* EuAuSb (P63/mmc): HSEsol cell length a 4.656 Å, c 8.447 Å [measured: a = 4.669, c = 8.486 Å]
* tellurobismuthite (bismuth(III) telluride): revPBE+D3 cell length a 4.352 Å, c 30.057 Å [measured: a = 4.38 Å (trigonal)]
* monoclinic bismuth cadmium sulfide Bi₂CdS₄ (C2/m): PBE+D3 cell length a 13.021 Å, unit-cell parameter b 3.973 Å, c 14.512 Å, lattice angle β 116.73 deg [measured: a = 13.12, b = 3.986, c = 14.623 Å (single crystal, 296.2 K, single-crystal X-ray diffraction, on the paper's own axes)]
* hexagonal copper(I) hydride (CuH) (P6₃mc): SCAN cell length a 2.819 Å, c 4.517 Å [measured: a = 2.893, c = 4.614 Å (wurtzite)]
* perovskite yttrium orthoferrite: PBE cell length a 5.652 Å, unit-cell parameter b 7.645 Å, c 5.287 Å [measured: a = 5.588, b = 7.595, c = 5.274 Å (diffraction, on the paper's own axes)]
* rhombohedral gallium trifluoride: r²SCAN-L cell length a 4.967 Å, c 13.158 Å [measured: a = 5, c = 12.97 Å (VF3 type)]
* monoclinic In₂Na₂GeS₆ (Cc): r²SCAN+D4 cell length a 12.185 Å, unit-cell parameter b 7.801 Å, c 12.324 Å, lattice angle β 109.02 deg [measured: a = 12.165, b = 7.821, c = 12.236 Å (single crystal, 293 K, single-crystal X-ray diffraction, on the paper's own axes)]
* euclase (BeAlSiO₅H): revTPSS cell length a 4.655 Å, unit-cell parameter b 14.395 Å, c 4.801 Å, lattice angle β 100.24 deg [measured: c = 4.633 Å (euclase, monoclinic, single crystal, 300 K, P21/a setting, single-crystal XRD, on the paper's own axes)]
* monoclinic CsSbSe₂ (P2₁/c): HSEsol cell length a 7.626 Å, unit-cell parameter b 10.206 Å, c 7.345 Å, lattice angle β 101.90 deg
* LiMnPO4 (Pnma): PBE cell length a 10.533 Å, unit-cell parameter b 6.141 Å, c 4.781 Å [measured: a = 10.456 Å (olivine, powder XRD, on the paper's own axes)]
* MoPt (Pmma): r²SCAN-L cell length a 4.501 Å, unit-cell parameter b 2.750 Å, c 4.973 Å [measured: a = 4.475, b = 2.729, c = 4.914 Å (on the paper's own axes)]
* Co3Sn2S2 (R-3m): LDA cell length a 5.242 Å, c 12.853 Å [measured: a = 5.371 Å (rhombohedral)]
* Zr2SnC MAX phase (P63/mmc): LAK cell length a 3.416 Å, c 14.773 Å [measured: a = 3.35, c = 14.57 Å (MAX phase)]
* rutile germanium oxide: B3LYP cell length a 4.452 Å, c 2.883 Å [measured: a = 4.395, c = 2.852 Å (argutite (tetragonal))]
* orthorhombic zinc monoantimonide: BLYP cell length a 6.527 Å, unit-cell parameter b 7.986 Å, c 8.435 Å [measured: a = 6.162 Å (orthorhombic ZnSb, single crystal, 9 K, single-crystal XRD, on the paper's own axes)]
* tetragonal lanthanum copper oxysulfide (LaCuOS) (P4/nmm): revPBE cell length a 4.027 Å, c 8.647 Å [measured: a = 3.999, c = 8.53 Å (X-ray diffraction)]
* trigonal cesium antimony iodide (Cs₃Sb₂I₉) (P3̄m1): r²SCAN+D4 cell length a 8.469 Å, c 10.443 Å [measured: a = 8.407, c = 10.399 Å (layered polymorph, 300 K, powder XRD)]
* monoclinic aluminum trichloride (AlCl₃) (C2/m): SCAN cell length a 5.946 Å, unit-cell parameter b 10.298 Å, c 6.301 Å, lattice angle β 107.79 deg [measured: a = 5.914, b = 10.234, c = 6.148 Å (diffraction structure refinement, on the paper's own axes)]
* Fe2P-type Pt₂Ge: r2SCAN cell length a 6.724 Å, c 3.558 Å [measured: a = 6.683, c = 3.527 Å (Fe2P type)]
* hexagonal neodymium nickel boride Nd₃Ni₁₃B₂ (P6/mmm): vdW-DF3-opt2 cell length a 4.993 Å, c 10.874 Å [measured: a = 5.005, c = 10.904 Å (hexagonal, X-ray diffraction)]
* NaAlGe (P4/nmm): r²SCAN0 cell length a 4.129 Å, c 7.346 Å [measured: a = 4.163, c = 7.415 Å (anti-PbFCl type, single crystal, single-crystal XRD)]
* cubic metallic lead (Pb) (Fm3̄m): BLYP cell length a 5.186 Å [measured: a = 4.95 Å (polycrystal, 298 K, X-ray powder diffraction)]
* chalcopyrite CuInS2 (I-42d): rev-vdW-DF2 cell length a 5.544 Å, c 11.177 Å [measured: a = 5.528, c = 11.08 Å (chalcopyrite, 298 K)]
* face-centered cubic aluminum: r²SCAN+rVV10 cell length a 3.988 Å [measured: a = 4.05 Å (pure aluminum)]
* Ag2Nb(S2)(P2S6) (Pnma): PBE+D3 cell length a 12.039 Å, unit-cell parameter b 26.486 Å, c 6.706 Å [measured: a = 12.219, b = 26.372, c = 6.752 Å (diffraction, on the paper's own axes)]
* Cu2MgSiS4 (Pmn21): PBE cell length a 7.603 Å, unit-cell parameter b 6.458 Å, c 6.217 Å [measured: a = 7.563, b = 6.448, c = 6.179 Å (single crystal, single-crystal X-ray diffraction, on the paper's own axes)]
* hcp holmium: r²SCAN+D3 cell length a 3.553 Å, c 5.677 Å [measured: a = 3.576, c = 5.617 Å (hcp, 293 K)]
* orthorhombic ytterbium(II) chloride (YbCl₂) (Pbca): HSEsol cell length a 6.640 Å, unit-cell parameter b 13.021 Å, c 6.880 Å [measured: a = 6.7, b = 13.18, c = 6.96 Å (diffraction, on the paper's own axes)]
* Co2MnGe (Fm-3m): vdW-DF2 cell length a 5.872 Å [measured: a = 5.748 Å]
* zinc blende ZnTe: HSE06+D3 cell length a 6.044 Å [measured: a = 6.088 Å]
* fcc strontium: vdW-DF3-opt2 cell length a 5.918 Å [measured: a = 6.08 Å (fcc, 298 K)]
* monoclinic Pb₂VO₈Se₂Cl (P2₁): optB88-vdW cell length a 8.367 Å, unit-cell parameter b 5.335 Å, c 10.704 Å, lattice angle β 111.46 deg [measured: a = 8.333, b = 5.317, c = 10.71 Å (single crystal, 293 K, single-crystal X-ray diffraction, on the paper's own axes)]